Formula, Symmetry, Case, Method, Remark, Result, measured
B2 InY, Pm-3m, -, RPBE, -, unit cell dimension a 3.809 angstrom, "a = 3.806 Å (CsCl type, 298 K)"
heavily Ga-doped Si3Ge (P-4m2) with 1.04% substitution on the Si sublattice (3.8×10²⁰ cm⁻³), -, "ordered alloy, periodic array of neutral dopants, site beside 2 Si and 2 Ge, at the undoped r2SCAN lattice, site symmetry mm2", r2SCAN meta-GGA, "not checked against measurements; another form is close in energy, and other methods may prefer it", lattice strain parallel to c on releasing the cell constraint 0.061 %; eigenstrain perpendicular to the c axis 0.022 %; Δa/a per unit doping concentration 0.93 Å3; theoretical band gap change due to dopant-induced lattice strain alone 0.000 eV, -
m-HfO2 (P21/c), -, "epitaxial constraint: polar phase (111), biaxial strain +1%, orientation chosen by lowest energy for this phase", DFT-LDA, not checked against measurements, relative energy with respect to the ferroelectric Pca2_1 film 22.6 meV per formula unit, -
Si(001)-(2×1):H with rebonded SB steps, -, "reaction BCl3(g) + H* → BCl2* + HCl(g) (exchange with a surface group; the two bonds swap partners) at a surface Si atom that is rebonded to a step, surface supercell of 4.73 nm²", transition-state theory on r2SCAN+rVV10, not checked against measurements, "log10 r (r in s⁻¹ per free site), from the gas phase at 1 Torr and 400 °C -6.2; log10 r (r in s⁻¹ per free site), from the gas phase at 1 Torr and 600 °C -4.2; log10 r (r in s⁻¹ per free site), from the gas phase at 1 Torr and 800 °C -2.9; log10 r (r in s⁻¹ per free site), from the gas phase at 1 Torr and 1000 °C -1.9; log10 of the rate constant in s⁻¹ from the adsorbed state at 400 °C 2.4; log10 of the rate constant in s⁻¹ from the adsorbed state at 600 °C 4.7", -
amorphous InGaZnO4 with 6.9 OH groups/nm², -, "N atom (in C11H24N3Zr; bonded to 2 C and Zr, and to Ga of the surface) of reacted ZrCp(NMe2)3 (turned into C11H24N3Zr (with H from the slab, on Ga and O)), 0.86 nm⁻² coverage", HSE06 ΔSCF on r2SCAN+rVV10 geometries, "its lab check passed, but had no case like this; one small patch, and a learned potential made the glass; the surface is metastable, as it has a lower form; other products may be lower", binding energy Eb of the nitrogen 1s level with respect to the vacuum level of the surface without adsorbates (calibrated to one measured line) 403.82 eV, -
a shorted capacitor of wurtzite Al0.67Sc0.33N (0001) between N-ended TaN(111) electrodes, -, "8 cation planes thick, ordered alloy with zigzag chains of the rarer cation, rock-salt TaN strained to fit the film, abrupt single-domain model", PBEsol in Quantum ESPRESSO on r2SCAN+rVV10 geometries, not checked against measurements; the electrode is strained by up to 5.4%; an electrode reconstructed, electric field across the film thickness (negative when opposing the polarisation) -0.4 MV/cm, -
cubic Pb3Y, Pm-3m, -, r2SCAN meta-GGA, -, unit cell dimension a 4.861 angstrom, a = 4.823 Å (diffraction)
amorphous Si3N4 functionalized with fluorine at 4.3 atoms/nm² and NH at 4.3 groups/nm², -, "reaction aniline → NHPh* + H* (by N-H scission, opening one of the surface's Si-N bonds), supercell area of 1.16 nm²", optB88-vdW//r2SCAN+rVV10, not checked against measurements; its edge-sharing tetrahedra may be unusually reactive; one patch of a glass that a learned potential made; the slab has a lower form, "reaction energy with the products still adsorbed, referenced to the separated reactants -1.28 eV", -